How well do first-principles methods describe WCl6 (R-3)?

### Lattice constant a
| source | value | notes |
|---|---|---|
| r2SCAN | 6.255 Å | calculated |
| rVV10 | 6.058 Å | calculated |
| HSE06 | 6.83 Å | calculated |
| r2SCANh | 6.272 Å | calculated |
| PBE0 | 6.843 Å | calculated |
| SCAN | 6.189 Å | calculated |
| r2SCAN+D4 | 6.127 Å | calculated |
| LDA | 5.867 Å | calculated |
| PBE | 6.86 Å | calculated |
| MS2 | 6.399 Å | calculated |
| vdW-DF-cx | 6.128 Å | calculated |
| rev-vdW-DF2 | 6.073 Å | calculated |
| r2SCAN0 | 6.292 Å | calculated |
| PBEsol | 6.239 Å | calculated |
| measured | 6.088 Å | α |
| measured | 6.1 Å | α |
| measured | 6.09 Å | α |

### Lattice constant c
| source | value | notes |
|---|---|---|
| r2SCAN+rVV10 | 16.63 Å | calculated |
| HSE06+D3 | 17.2 Å | calculated |
| PBE | 18.13 Å | calculated |
| optB88-vdW | 16.68 Å | calculated |
| rev-vdW-DF2 | 16.67 Å | calculated |
| PBE0 | 18.28 Å | calculated |
| PBEsol | 16.86 Å | calculated |
| MS2 | 17.39 Å | calculated |
| r2SCAN | 17.12 Å | calculated |
| HSEsol | 17.21 Å | calculated |
| HSE06 | 18.1 Å | calculated |
| r2SCAN+D3 | 16.71 Å | calculated |
| PBE+U | 18.21 Å | calculated |
| LDA | 15.98 Å | calculated |
| measured | 16.71 Å | α |
| measured | 16.68 Å | α |

### Highest zone-center phonon (calculated without LO-TO splitting)
| source | value | notes |
|---|---|---|
| rVV10 | 386.3 cm⁻¹ | calculated |
| HSE06+D3 | 418 cm⁻¹ | calculated |
| PET-OMAD-S+D3(BJ) (machine-learned potential) | 404.5 cm⁻¹ | calculated |
| rev-vdW-DF2 | 397.3 cm⁻¹ | calculated |
| r2SCAN+D3(BJ) | 409.7 cm⁻¹ | calculated |
| measured | 409 cm⁻¹ | powder, 295 K, FT-Raman |

### Volume
| source | value | notes |
|---|---|---|
| MACE-MPA-0 (a learned potential that was trained on PBE), at its own relaxed structure and not DFT's | 31.23 Å³/atom | calculated |
| PBE+D3 | 25.94 Å³/atom | calculated |
| BEEF-vdW | 30.29 Å³/atom | calculated |
| PET-OMat-S+D3(BJ) (machine-learned potential) | 25.89 Å³/atom | calculated |
| PET-OMATPES (a learned potential that was trained on r2SCAN), at its own relaxed structure and not DFT's | 27.74 Å³/atom | calculated |
| r2SCAN+D3(BJ) | 25.32 Å³/atom | calculated |
| LDA | 22.28 Å³/atom | calculated |
| r2SCAN | 27.6 Å³/atom | calculated |
| HSE06 | 34.89 Å³/atom | calculated |
| PBE | 35.31 Å³/atom | calculated |
| PBEsol | 27.1 Å³/atom | calculated |
| PBE0 | 35.31 Å³/atom | calculated |
| r2SCANh | 27.9 Å³/atom | calculated |
| r2SCAN+D4 | 25.98 Å³/atom | calculated |
| measured | 25.50 Å³/atom | diffraction |

### Formation energy
| source | value | notes |
|---|---|---|
| PBE | -0.925 eV/atom | calculated |
| LDA | -1.092 eV/atom | calculated |
| SCAN | -1.029 eV/atom | calculated |
| vdW-DF3-opt2 | -1.071 eV/atom | calculated |
| LAK | -1.15 eV/atom | calculated |
| HSE06 | -0.887 eV/atom | calculated |
| PET-MAD (a learned potential that was trained on r2SCAN), at its own relaxed structure and not DFT's | -1.051 eV/atom | calculated |
| PBE0 | -0.885 eV/atom | calculated |
| MS2 | -0.895 eV/atom | calculated |
| revPBE+D3 | -0.995 eV/atom | calculated |
| PBEsol | -0.93 eV/atom | calculated |
| rev-vdW-DF2 | -1.041 eV/atom | calculated |
| HSEsol | -0.896 eV/atom | calculated |
| r2SCAN | -1.056 eV/atom | calculated |
| measured | -602.5 kJ/mol, or -0.8921 eV/atom | formation enthalpy, 298 K |
| measured | -598.3 kJ/mol, or -0.8859 eV/atom | formation enthalpy, 298 K |
| measured | -593.7 kJ/mol, or -0.879 eV/atom | formation enthalpy, 298.15 K |
| measured | -142 kcal/mol, or -0.88 eV/atom | formation enthalpy, 298 K |

### Density
| source | value | notes |
|---|---|---|
| r2SCAN | 3.41 g/cm³ | calculated |
| HSE06+D3 | 3.319 g/cm³ | calculated |
| r2SCAN+D4 | 3.62 g/cm³ | calculated |
| r2SCAN+rVV10 | 3.74 g/cm³ | calculated |
| measured | 3.52 g/cm³ | rhombohedral, 298 K |
| measured | 3.5 g/cm³ | 298 K |